Simulation summary

We ran PET-OMAD-S (machine-learned potential) on Ba2 N1 (R-3m, #166) and found that its mean atomic volume is 34 Å^3/atom. As measured, Ba2 N1 (R-3m) has a volume of 35.03 Å³/atom (293 K, diffraction).
We ran PBE on rhombohedral KNbO3 (R3m) and found that its mean atomic volume is 13 Å^3/atom. Measurements on KNbO3 (P4mm) find a volume of 12.98 Å³/atom (diffraction).
We ran PBEsol on Ni4AgCuSb2 (P4/mmm) and found that its mean atomic volume is 14 Å^3/atom.
When TaW (Cmmm) is calculated with PBE, the mean atomic volume is 17 Å^3/atom.
When SnGe (R-3m) is calculated with PET-OMat-S (machine-learned potential), the mean atomic volume is 30 Å^3/atom.
We ran MACE-MPA-0 (machine-learned potential) on Cu1 Ta1 (R-3m, #166) and found that its mean atomic volume is 15 Å^3/atom.
When Nb3Mo4 (C2/m) is calculated with PBE, the mean atomic volume is 17 Å^3/atom.
When Ga4AlIn3N8 (R-3m) is calculated with PET-OMat-S+D3(BJ) (machine-learned potential), the mean atomic volume is 11 Å^3/atom.
When wurtzite CuI is calculated with SevenNet-0 (machine-learned potential), the mean atomic volume is 28 Å^3/atom. Measurements on it find a volume of 28.51 Å³/atom (diffraction).
When Cl4 Cs2 Hg1 (P2_1, #4) is calculated with PET-OMat-S (machine-learned potential), the mean atomic volume is 41 Å^3/atom. In the lab, Cl4 Cs2 Hg1 (Pnma) shows a volume of 35.38 Å³/atom (diffraction).
We ran PBE on Hf1 O5 W1 (Pm, #6) and found that its mean atomic volume is 14 Å^3/atom.
When Co1 Fe1 Ni1 (P3m1, #156) is calculated with EAM (force field), the mean atomic volume is 11 Å^3/atom.
We ran MACE-MPA-0 (machine-learned potential) on TiNbCN (R3m) and found that its mean atomic volume is 10 Å^3/atom.
We ran r²SCAN on Li2 Ti1 Zr1 (Imma, #74) and found that its mean atomic volume is 20 Å^3/atom.
We ran LDA on Co5 Y1 (P6/mmm, #191) and found that its mean atomic volume is 13 Å^3/atom. As measured, it has a volume of 13.88 Å³/atom (diffraction).
We ran PET-OMat-S (machine-learned potential) on Ge3 Mg1 Mn6 Sn3 (P-6m2, #187) and found that its mean atomic volume is 16 Å^3/atom.
We ran PBEsol on YCuAs2 (P4/nmm) and found that its mean atomic volume is 18 Å^3/atom. In the lab, it shows a volume of 18.67 Å³/atom (293 K, diffraction).
When rock-salt YSb (Fm-3m, #225) is calculated with PBEsol, the mean atomic volume is 29 Å^3/atom. In the lab, YSb (Fm-3m) shows a volume of 29.28 Å³/atom (diffraction).
We ran PBE+D3(BJ) on Bi1 Cl1 Te1 (P6_3mc, #186) and found that its mean atomic volume is 32 Å^3/atom.
When B-Ta2O5 (C2/c, #15) is calculated with r²SCAN, the mean atomic volume is 12 Å^3/atom. Measurements on Ta2O5 (Pmmm) find a volume of 12.73 Å³/atom (diffraction).
When D019 Ti3In is calculated with PBEsol, the mean atomic volume is 17 Å^3/atom.
When Co3NiGeSi3 (Pm) is calculated with LDA, the mean atomic volume is 12 Å^3/atom.
When Ca1 Cd2 Sb2 (C2/m, #12) is calculated with r²SCAN+rVV10, the mean atomic volume is 28 Å^3/atom. Measurements on Ca1 Cd2 Sb2 (P-3m1) find a volume of 28.44 Å³/atom (diffraction).
We ran PBEsol on Nb1 P1 (I4_1md, #109) and found that its mean atomic volume is 16 Å^3/atom.